{"formula": "orthorhombic HfNb3Se8", "sg": "Cmmm, #65", "xc": "GGA-PBEsol", "near-Fermi-level density of states (DOS, window half-width ≈ 0.4 eV) [states/eV per atom]": 0.567}
{"formula": "Fe3Si", "sg": "Pm-3n", "experimental value": "Fe3Si (Fm-3m): density 7.191 g/cm³ (single crystal, 293 K)", "xc": "GGA-PBE", "remark": "doubtful", "ρ_calc [g/cm3]": 7.094}
{"formula": "Cs2SnI6 double perovskite", "experimental value": "volume 43.67 Å³/atom (293 K, diffraction)", "xc": "GGA-PBEsol", "volume [Å³/atom]": 42.9}
{"formula": "trigonal GaAl2", "sg": "P-3m1, #164", "case": "(0001) plane strained biaxially by +1.2%", "xc": "GGA-PBEsol", "volume [Å³/atom]": 16.8}
{"formula": "orthorhombic SnS", "sg": "Imm2, #44", "case": "+2.4% (010) biaxial strain, out-of-plane dimension fixed", "xc": "rev-vdW-DF2", "nearest-neighbor distance averaged over all atoms [Å]": 2.758, "minimum first-shell distance around S [Å]": 2.758, "first-shell S bond distance (max.) [Å]": 3.152}
{"formula": "monoclinic ordered Sn0.5Ge0.5", "sg": "C2/m, #12", "case": "(010) plane strained biaxially by +1.5%", "xc": "PET-OMat-S (machine-learned potential)", "volume [Å³/atom]": 24.2}
{"formula": "orthorhombic ordered Mg0.5Zn0.5Si2O5", "sg": "Amm2, #38", "case": "with the lattice vectors of MgZnGe4O10", "xc": "GGA-PBE", "nearest-neighbor distance averaged over all atoms [Å]": 1.864, "average Si-site bond length (6 nearest neighbors) [Å]": 1.923}
{"formula": "orthorhombic Nb3TiO8", "sg": "C222, #21", "xc": "WC", "near-Fermi-level density of states (DOS, window half-width ≈ 0.4 eV) [states/eV per atom]": 0.358}
{"formula": "ordered MoS1.5Se0.5", "case": "nanosheet, in-plane strain: +0.5%, biaxial", "xc": "HSE", "computed band-gap energy [eV]": 2.08}
{"formula": "CsRbSiBrI5", "sg": "Imm2", "case": "+0.8% biaxial strain in the (001) plane", "xc": "GGA-PBE", "remark": "doubtful", "harmonic average of the effective mass of holes over crystal directions [mₑ]": 0.976}
{"formula": "monoclinic Zr2CoCu", "sg": "Pm, #6", "case": "+0.75% [001] uniaxial strain", "xc": "DFT-LDA", "near-Fermi-level density of states (DOS, window half-width ≈ 0.2 eV) [states/eV per atom]": 0.902, "avg. Fermi velocity vF [10⁵ m/s]": 2.294}
{"formula": "monoclinic SnO2", "sg": "Cc, #9", "experimental value": "SnO2 (rutile, P42/mnm): band gap 3.7 eV (0 K)", "xc": "HSE06@PBE", "computed direct band gap [eV]": 3.756}